Zr2InC [R3m] by AM05 → volume 17.9 Å3/atom
HgGa2Se2 [R-3m] by r2SCAN → effective mass of electrons 0.15 m₀
MgNbGa2 [P4/mmm] by r2SCAN → E_f -0.21 eV per atom
L12 VPt3, ε_[111] = -1%, uniaxial by HSE06 (remark: doubtful) → net spin moment 0.33 μ_B/atom [experiment: unstrained VPt3 (Pm-3m): saturation moment per atom = 0.025 μB (4.2 K, high-field magnetization to 150 kOe)]
CaSc2TiO6 [R3] by MACE-MPA-0 (machine-learned potential) → shear modulus (VRH average) 68.35 GPa, E_VRH 177.5 GPa, elastic stiffness coefficient c11 261.1 GPa, elastic stiffness coefficient c12 123.1 GPa, elastic stiffness coefficient c13 83.55 GPa, elastic stiffness coefficient c33 228.5 GPa
fergusonite LuNbO4, biaxial ε_∥ = -1%, (001) plane by r2SCAN → strain energy 1.730 meV/atom, mean in-plane stress (negative in compression) -2.350 GPa
SrAuZn3 [Fmm2] by r2SCAN → volume 20.6 Å3/atom
AlBN2 [R3m], ε_[0001] = -0.8%, uniaxial by M11 → calculated smallest direct gap 10.75 eV
NaMoCl6 [R-3], ε_[0001] = +1%, uniaxial by PBEsol (remark: without LO-TO splitting) → maximum zone-center phonon frequency (no LO-TO splitting) 360 cm⁻¹
Ag2Ga2SeSTe2 [C2], biaxial ε_∥ = +1%, (001) plane by HSE06 → volume 27.2 Å3/atom
GeSSe [Cc] by r2SCAN → effective mass of electrons 0.77 m₀
LiAgSr2As2 [P-4m2] by r2SCAN → volume 24.0 Å3/atom